Formula & Symmetry & Case & Theory & Remark & Result & measured \\
\hline
YSBr & Pmmn & - & DFT-HSE06 & - & calculated direct gap E$_g$,dir 3.857 eV & - \\
YSc$_2$InN$_4$ & Pmm2 & (010) in-plane biaxial strain of +1% & SCAN0 & - & calculated direct gap E$_g$,dir 2.793 eV & - \\
AuInS$_2$ & R$\bar{3}$m & - & DD-r2SCANH & - & calculated direct gap E$_g$,dir 2.266 eV & - \\
LiInSi$_2$O$_6$ & C222 & - & DFT-r2SCAN & - & calculated direct gap E$_g$,dir 4.362 eV & - \\
Mg$_3$ZnO$_4$ & R$\bar{3}$m & uniaxially strained by -1% along [0001] & DFT-PBEsol & - & calculated direct gap E$_g$,dir 3.384 eV & - \\
YScIn$_2$N$_4$ & P2/m & - & optB86b-vdW & - & calculated direct gap E$_g$,dir 2.029 eV & - \\
Rb$_2$KAlF$_6$ & P$\bar{3}$m1 & - & DFT-PBEsol & - & calculated direct gap E$_g$,dir 5.709 eV & - \\
BaLaS$_2$F & P4/nmm & (100) in-plane biaxial strain of -1% & revPBE0 & - & calculated direct gap E$_g$,dir 2.112 eV; E$_{strain}$ 1.632 meV atom⁻¹; average in-plane stress (σ$_{xx}$ + σ$_{yy}$)/2 (tensile > 0) -0.987 GPa & - \\
chalcopyrite copper gallium disulfide & I$\bar{4}$2d & - & evGW@r2SCAN & - & calculated direct gap E$_g$,dir 1.919 eV & band gap = 2.43 eV (chalcopyrite, 300 K) \\
magnesium silicon nitride & Cm & - & DFT-HSE06 & - & calculated direct gap E$_g$,dir 3.814 eV & MgSiN2 (Pna21): smallest direct gap = 6.35 eV (film, optical transmittance) \\
HgTl2PbBr4 & C2/m & -2.25% biaxial strain in the (010) plane & DFT-HSE06 & - & calculated direct gap E$_g$,dir 2.887 eV & - \\
Ag$_3$Cd$_2$BiO$_6$ & C2/m & (010) in-plane biaxial strain of -3% & HSE12 & doubtful & calculated direct gap E$_g$,dir 1.426 eV & - \\
magnesium metastannate & R3c & - & PBE0-1/3 & - & calculated direct gap E$_g$,dir 5.790 eV & - \\
Li$_4$RaSb$_2$ & R$\bar{3}$m & - & DFT-HSE06 & - & calculated direct gap E$_g$,dir 1.518 eV & - \\
KYPo2 & P63/mmc & - & DFT-HSE06 & - & calculated direct gap E$_g$,dir 2.377 eV & - \\
Sr$_2$Sc$_3$InO$_8$ & Cm & (100) in-plane biaxial strain of +0.75% & DFT-r2SCAN & - & calculated direct gap E$_g$,dir 3.592 eV & - \\